Calculated properties

Au3Sn (space group Pm-3m, no. 221); PBEsol (remark: doubtful); mean Fermi velocity 8.593 10⁵ m/s; transverse speed of sound in a polycrystal 0.600 km/s; elastic Debye temperature 77.14 K
Ti3VC2N2 (space group R-3m, no. 166), +0.8% uniaxial strain along [0001]; GFN1-xTB (tight binding); volume 8.9 Å³/atom
FePt (space group Pm-3m); PW91 (remark: not the ground state); magnetic moment 1.70 μB/atom [expt.: FePt (P4/mmm): saturation moment per atom 1.7 μB (magnetization)]
SrTiO3 (space group P63/mmc, no. 194); PBE; lattice constant a 5.626 Å; lattice constant c 13.86 Å; density 4.810 g/cm³; mean distance to the nearest neighbour 2.101 Å; shortest distance from Sr to its first shell of neighbours 2.659 Å; longest distance from Sr to its first shell of neighbours 2.831 Å [expt.: SrTiO3 (Pm-3m): density 5.13 g/cm³ (specific gravity)]
SrBaH4 (space group P4/mmm); PBE+rVV10L; theoretical band gap 0.58 eV
LaPd5 (space group P6/mmm), on the lattice of LaCo5; PBEsol; mean distance to the nearest neighbour 2.503 Å; mean distance from the Pd site to its first shell of neighbours 2.446 Å
HfGe5N8 (space group I-4, no. 82); PBEsol; volume 11.9 Å³/atom
antiperovskite Mn3GaC (space group Pm-3m), spins alternating (111) planes; AM05; density of states within about 0.4 eV of the Fermi level 0.898 states/eV per atom; largest spin moment on one atom 1.484 μB [expt.: Mn3GaC (cubic perovskite type, Pm-3m): ordered moment 1.8 μB (for Mn, 4.2 K, antiferromagnetic state, neutron diffraction)]